DFT results

Task: estimate the HSE result for NaCu2TaSe4 (#111).
Answer: calculated band gap 2.4 eV

Task: estimate the GGA-PBE result for LiIr2B (Fm-3m).
Answer: formation energy 0.0 eV per atom

Q: What does optB86b-vdW give for AuSbTe3 (#160)?
A: The density is 8.26 g/cm³, the energy above competing phases is 41 meV/atom and the states at Fermi level is 0.64 per eV per atom.

Task: estimate the HSE06 with spin-orbit coupling result for Tl2GeI4 (#18).
Answer: excess of the least direct gap over the band gap by HSE06 with spin-orbit coupling 0.04 eV and narrowing of HSE06's band gap by spin-orbit coupling 0.18 eV

Q: What does time-dependent LDA give for PuCl3 (#176)?
A: The main peak of electron energy loss by TDDFT is 27.9 eV.

Task: estimate the GGA-PBEsol result for Tl2LaICl4 (P4/mmm).
Answer: volume 30 Å³ per atom

Q: What does r²SCAN+rVV10 give for NdIrPt2Be2 (#65)?
A: The spin polarisation of the current, negative for the minority spin is 0.0 %, the root-mean-square Fermi velocity is 7.36 10⁵ m/s, the lowest plasma frequency of any direction is 3.73 eV, the resistivity times mean free path is 12.9 10⁻¹⁶ Ω m², the resistivity times mean free path, along the best axis is 7.5 10⁻¹⁶ Ω m² and the resistivity times mean free path, along the worst axis is 23.2 10⁻¹⁶ Ω m².

Q: What does r²SCAN with independent particles and G0W0's gap, where absorption reaches 1 per μm give for B2S3 (#1) (gap: G0W0, wavelength: 589, thickness: 500) (remark: by direct transitions alone, 0.03 eV above the indirect gap)?
A: The photon energy at which absorption reaches 1 per μm is 4.09 eV.

Q: What does r²SCAN+rVV10 give for Ba3SrTa2O9 (#164)?
A: The formation energy is -3.3 eV per atom.

Task: estimate the r²SCAN result for nitronium nitrate (N2O5) (P63/mmc).
Answer: mean screening shift of O 1s 2.49 eV

Q: What does an optimally tuned hybrid with spin-orbit coupling give for rhombohedral CsGeI3?
A: The calculated band gap is 1.3 eV.
Experiment gives it a band gap of 1.63 eV.

Task: estimate the r²SCAN+rVV10 result for Pd3PbBi (#187).
Answer: net magnetic moment 0.0 μB per atom